Computed values

At the PET-OMat-S (machine-learned potential) level, a Te atom occupying an As lattice site (Te<sub>As</sub>) (4-fold site) in Cu<sub>4</sub>AgCa<sub>2</sub>As<sub>3</sub> (C222, no. 21) (1 out of 9) shows an energy of substitution of 0.00 eV.
According to MS-PBEl, a neutral Mg-on-Zr antisite defect (Mg<sub>Zr</sub>) in ZrMg<sub>2</sub>O<sub>4</sub> (Fd-3m, no. 227) (relative to the pure elements, supercell of 28 atoms) (remark: doubtful: it includes the strain energy of another functional's geometry) has a formation enthalpy of 7.32 eV.
Experiment gives Ba (Im-3m) a volume of 62.50 Å³/atom (5 K, diffraction). At the LDA level, hcp elemental barium (P6<sub>3</sub>/mmc, no. 194) shows a cell volume per atom of 53.1 Å³/atom.
According to PBEsol, In3GaTe3S (P1) has an average DOS within approximately ±0.4 eV of the Fermi level of 0.399 states/eV per atom.
At the MACE-MPA-0 (machine-learned potential) level, Ru<sub>8</sub>Mn<sub>4</sub>Sb<sub>3</sub>As (Pm-3m, no. 221) shows a formation energy from the elements of -0.14 eV/atom.
According to HSE06, the (110) surface of Mg3Sc4Hf (P4/mmm) (11.4 Å film) (remark: doubtful: it includes the strain energy of another functional's geometry) has an E<sub>surf</sub> of 1.23 J/m2.
According to r²SCAN, a Sr atom occupying a Ca lattice site (Sr<sub>Ca</sub>) (8-fold site) in IrCa<sub>4</sub>O<sub>6</sub> (R-3c, no. 167) (1 out of 16) has an energy of substitution of 0.16 eV.
According to r²SCAN, a (10-10)-oriented slab of Sn<sub>2</sub>AuCo<sub>3</sub> (film thickness ~11 Å, plane indexed on the ordered lattice, Bi replacing the outermost Sn atoms) has an average DOS within approximately ±0.2 eV of the Fermi level of 0.458 states/eV per atom, a spin polarization P close to the Fermi level of -39.52 % and a largest on-site spin moment of 1.933 Bohr magnetons.
At the HSE06 level, an O atom occupying a S lattice site (O<sub>S</sub>) in Ag<sub>3</sub>SbS<sub>2</sub>Se<sub>2</sub> (C2, no. 5) (1 out of 8) shows a computed occupied-unoccupied gap of 1.008 eV.
At the PBEsol level, CsBC4N4 (I41/a) shows a computed largest spacing between adjacent energy levels near the Fermi level of 6.223 eV and a computed occupied-unoccupied gap of 6.223 eV.
According to PET-OMat-S (machine-learned potential), MnCuRbTeS (C222<sub>1</sub>, no. 20) (remark: not the ground state) has a cell volume per atom of 26.6 Å³/atom.
At the SOGGA level, orthorhombic BaSrCa6Se8 (#44) shows a cell volume per atom of 27.1 Å³/atom.
According to r2SCAN+rVV10, NiMn<sub>2</sub>O<sub>8</sub> (P-3, no. 147) has a directional harmonic mean hole mass ⟨1/m<sub>h</sub>*⟩⁻¹ of 1.557 mₑ and a largest on-site spin moment of 1.492 Bohr magnetons.
At the r²SCAN level, InAgTi (C2/m, no. 12) shows an average DOS within approximately ±0.2 eV of the Fermi level of 0.447 states/eV per atom, a spin polarization P close to the Fermi level of 21.43 % and a largest on-site spin moment of 0.965 Bohr magnetons.
According to HISS+SOC, the Pb<sub>2</sub>Pt(100) surface (I4/mcm, no. 140) (film thickness 7.0 Å) (remark: doubtful: it includes the strain energy of another functional's geometry) has an E<sub>surf</sub> of 0.22 J/m2.
At the HSE12s level, the Al<sub>2</sub>ZnSc<sub>2</sub>(100) surface (P4/mbm, no. 127) (film thickness 6.5 Å) shows a work function of 3.46 eV.